Simulation summary

[TM] SbCrF6 (space group R-3) (remark: doubtful: it includes the strain energy of another functional's geometry): formation energy per atom = -2.54 eV/atom
[r2SCAN] Y3C2 (space group C2/m, #12): electronic density of states near the Fermi level (within about 0.4 eV) = 0.360 states/eV per atom
[r2SCAN] Ag2H6P2IBr (space group Pm): atomic volume = 18.6 Å³/atom
[DD-r²SCANH] H5NCl2 (space group Imm2, #44), at 8 GPa: theoretical E_g = 9.54 eV
[v2-sregTM] Mg3Mn3Se4Te2 (space group P3m1, #156) (remark: not the ground state): net magnetization = 1.25 μB per atom
[PBEsol+DMFT] Ti4BO (space group P2/m, #10): theoretical E_g = 0.00 eV
[AM05] Lu2C3N6 (space group R32, #155), biaxially strained by +1.5% in the (10-10) plane: atomic volume = 15.3 Å³/atom; vs expt.: unstrained Lu2C3N6 (R32): volume 15.16 Å³/atom (293 K, diffraction)
[r2SCAN] bismuth metasilicate (space group Cmc21, #36), +3.6% shear, axes [001] and [010]: strain energy per atom = 2.756 meV atom⁻¹, shear stress component = 1.774 GPa
[r²SCAN+D3(BJ)] Y2WN4 (space group Fddd, #70): formation energy per atom = -1.49 eV/atom
[HSE06] ordered Ge0.25Sn0.625Si0.125 (space group Cmm2, #35), biaxially strained by +3% in the (001) plane: atomic volume = 32.5 Å³/atom
[LDA] ordered Sr0.5Ca0.5Rh2Sn2 (space group Cmmm, #65) (remark: doubtful: it includes the strain energy of another functional's geometry): formation energy per atom = -0.60 eV/atom
[HISS] ordered In0.2Ga0.8P (space group R3m, #160), -1% uniaxial strain parallel to [0001]: theoretical minimum vertical band gap = 2.297 eV
[r²SCAN-L] NbZrTa2Ge2 (space group I4mm, #107): electronic density of states near the Fermi level (within about 0.2 eV) = 0.359 states/eV per atom
[HISS] ScZrN2 (space group P4/mmm, #123), -1% uniaxial strain parallel to [110]: electronic density of states near the Fermi level (within about 0.2 eV) = 0.174 states/eV per atom, ⟨v_F⟩ = 10.97 10⁵ m/s, strain energy per atom = 1.706 meV atom⁻¹, tension-positive uniaxial stress = -5.109 GPa
[PET-OMAD-S (machine-learned potential)] scheelite-type lutetium orthovanadate (space group I41/a, #88): lattice thermal conductivity (κ_xx + κ_yy + κ_zz)/3 at 300 K = 1.829 W/(m·K), κ_L (⊥ c, 300 K) = 2.006 W/(m·K), c-axis component of the lattice thermal conductivity tensor at 300 K = 1.476 W/(m·K), average κ_L at 300 K (isotopically pure) = 1.830 W/(m·K); vs expt.: LuVO4 (I41/amd): thermal conductivity 7.5 W/(m K) (single crystal, along a, undoped, approximate literature average); LuVO4 (zircon type, I41/amd): thermal conductivity 9.77 W/(m K) (along c)
[r2SCAN] NaC2S2 (space group C2/m): static k value = 7.6
[PET-OMat-S (machine-learned potential)] TiPd7 (space group Fm-3m, #225), biaxially strained by -1.5% in the (001) plane: strain energy per atom = 3.382 meV atom⁻¹, mean in-plane stress σ_∥ (positive = tensile) = -2.506 GPa
[AM05] Ru2W3CN4 (space group P3m1, #156) (remark: doubtful: it includes the strain energy of another functional's geometry): formation energy per atom = -0.08 eV/atom
[vdW-DF2] BeZnTe2 (space group Pmn21, #31): CBM effective mass = 0.13 mₑ
[r2SCAN] NiSnP (space group F-43m): lowest Γ-point phonon frequency excluding acoustic modes (imaginary reported as negative) = 143.2 cm-1
[optB88-vdW] beta-germanium(IV) nitride, at 10 GPa: atomic volume = 12.1 Å³/atom
[PBEsol] Cd2BeSSe2 (space group P3m1, #156): lowest Γ-point phonon frequency excluding acoustic modes (imaginary reported as negative) = 31.03 cm-1
[PET-OMAD-S (machine-learned potential)] ordered Y2CS0.5Se0.5 (space group P-6m2, #187): lowest Γ-point phonon frequency excluding acoustic modes (imaginary reported as negative) = 68.38 cm-1
[WC] LaTi2Al4 (space group I4/mmm): electronic density of states near the Fermi level (within about 0.2 eV) = 1.045 states/eV per atom